Computed values

(0001)-oriented Zr$_{2}$S surface (P6$_{3}$/mmc) by r²SCAN → surface energy 1.5 J/m²
MgP$_{4}$ (P2$_{1}$/c) by r²SCAN → bulk modulus 64 GPa
Hf$_{2}$Zr$_{2}$Os$_{2}$PdPtSb$_{4}$ (C2) by r²SCAN → formation energy -0.8 eV per atom
BaTa$_{2}$Se$_{4}$ (Pbcm), temperature: 600, bands: hse06, carriers: holes, doping: 19 by r2SCAN's bands fitted to HSE06's (with spin-orbit coupling) → band gap of the bands used, in HSE06 with spin-orbit coupling 0.79 eV
CuSbTe$_{2}$ (C2/m) by r2SCAN+rVV10 → volume 28 Å³ per atom
(100)-oriented TlSbSeS surface (P$\bar{1}$) by r2SCAN+rVV10 → surface energy 0.3 J/m²
(02$\bar{2}$1)-oriented Nb$_{3}$Mo$_{4}$ surface (R$\bar{3}$m) by r²SCAN → work function 3.7 eV
(011)-oriented Ag$_{2}$MgTe$_{2}$ surface (Fdd2) by r2SCAN+rVV10 → surface energy 0.3 J/m²
ScOs$_{4}$B$_{4}$ (I4$_{1}$/acd) by PBEsol → volume 11 Å³ per atom
HgAl2SiSb4 (I-42m), temperature: 600, bands: hse06, carriers: electrons, doping: 19 by strained cells' stresses (r2SCAN) → longitudinal modulus, as AMSET was given it 94 GPa
Ge$_{10}$Se$_{3}$ (Im$\bar{3}$), temperature: 300 by r2SCAN+rVV10 → lattice thermal conductivity in its best direction at 300 K by the Boltzmann equation in r2SCAN 5.05 W/(m K), mean lattice thermal conductivity with one isotope of each element at 300 K by the Boltzmann equation in r2SCAN 5.83 W/(m K), share of the heat-carrying phonons' scattering that is by four-phonon collisions at 300 K by the Boltzmann equation in r2SCAN 8.2 %, free path beyond which half of the heat is carried at 300 K by the Boltzmann equation in r2SCAN 183.4 nm, lattice thermal conductivity along a at 300 K by the Boltzmann equation in r2SCAN 5.05 W/(m K), lattice thermal conductivity along b at 300 K by the Boltzmann equation in r2SCAN 5.05 W/(m K)
tetragonal ZrOS by HSE06 → complexity factor of the holes in HSE06 1.0, hole mass in HSE06, in the lightest direction 0.48 mₑ, hole mass in HSE06, in the heaviest direction 1.17 mₑ, least vertical distance from the holes' band to the next, near its edge, in HSE06 0.11 eV, assured complexity factor of the holes in HSE06 1.0, assured density-of-states mass of the holes in HSE06 0.61 mₑ
(11$\bar{2}$0)-oriented PbSiF$_{6}$ surface (R$\bar{3}$m) by r2SCAN+rVV10 → surface energy 0.4 J/m²
ScSiSe$_{3}$ (P$\bar{3}$1m) by r2SCAN+rVV10 → density 4.22 g/cm³, energy above competing phases 1 meV/atom, cohesive energy 4.64 eV/atom
Ta$_{2}$Os$_{4}$ZnSn (P4/mmm) by HSE06 → volume 15 Å³ per atom
SiO$_{2}$ (C2/c) by r²SCAN → formation energy -3.0 eV per atom [experimental value: SiO2 (P3121): formation enthalpy = -910.9 kJ/mol (298 K, Kubaschewski thermochemical tables)]
MgSiF$_{6}$ (R$\bar{3}$), temperature: 300 by r²SCAN → lattice thermal conductivity along c at 300 K by the Boltzmann equation in r2SCAN 9.39 W/(m K)
FeAl (P4/mmm), (101) surface by r²SCAN → surface energy 1.8 J/m²
Cr$_{4}$C$_{3}$N (P$\bar{6}$m2), spin-orbit: if heavy by r²SCAN → phonon-limited resistivity at 300 K along the best direction in r2SCAN, with any correction for spin-orbit coupling 5.68 μΩ cm, ratio of the highest to the lowest resistivity by direction in r2SCAN, with any correction for spin-orbit coupling 1.69, phonon-limited resistivity at 77 K by Ziman's formula in r2SCAN, with any correction for spin-orbit coupling 0.14 μΩ cm, rise of the phonon-limited resistivity with temperature at 300 K in r2SCAN, with any correction for spin-orbit coupling 0.561 % per K, Drude lifetime of the electrons at 300 K in r2SCAN, with any correction for spin-orbit coupling 52.3 fs, plasma energy in r2SCAN, with any correction for spin-orbit coupling 3.46 eV
Mn2FeC (P21/c) by r²SCAN → density 7.16 g/cm³, energy above competing phases 121 meV/atom, cohesive energy 4.62 eV/atom, states at Fermi level 0.49 per eV per atom
delafossite LuAgO$_{2}$ by r2SCANh → net magnetic moment 0.0 μB per atom
Mg3Ga2P4 (Pbam) by r²SCAN → net magnetic moment 0.0 μB per atom
PbAl$_{6}$P$_{6}$Te$_{2}$S$_{24}$ (P1) by r2SCAN+rVV10 → net magnetic moment 0.0 μB per atom
BaAu$_{2}$Bi$_{2}$ (I4/mmm) by r2SCAN+rVV10 → volume 28 Å³ per atom
YCo2Si2 (C2/m) by r²SCAN → shear modulus 80 GPa, Young's modulus 199 GPa
Na$_{2}$S (P6$_{3}$/mmc) by HSE06+D3 → calculated least direct gap 3.28 eV, density 1.99 g/cm³, energy above competing phases 203 meV/atom [experimental value: Na2S (Fm-3m): density = 1.86 g/cm³ (298 K)]
La$_{3}$InO$_{6}$ (Cmc2$_{1}$) by HSE06 → formation energy -3.0 eV per atom
PbGaSbO6 (P42nm) by r²SCAN → net magnetic moment 0.0 μB per atom
BaY$_{4}$Si$_{3}$O$_{13}$ (P6$_{3}$) by r2SCAN, without spin-orbit coupling, over all directions → mean electron effective mass 1.92 electron masses
CrTaO$_{4}$ (P2/m), temperature: 300 by HSE06 → share of the heat-carrying phonons' scattering that is by four-phonon collisions at 300 K by the Boltzmann equation in HSE06 6.0 %, free path beyond which half of the heat is carried at 300 K by the Boltzmann equation in HSE06 36.9 nm
(111)-oriented CoTiTe surface (F$\bar{4}$3m), no spin by LDA → surface energy 0.8 J/m²
Mg$_{2}$MnF$_{6}$ (P$\bar{3}$1m), temperature: 300, mass of: Mn, mass: 24.3 by Boltzmann equation in r2SCAN+U, with Mn's mass set to 24.3 (remark: without scattering by spins) → lattice thermal conductivity along b at 300 K by the Boltzmann equation in r2SCAN+U, with one element's mass changed 11.06 W/(m K), lattice thermal conductivity along c at 300 K by the Boltzmann equation in r2SCAN+U, with one element's mass changed 7.07 W/(m K)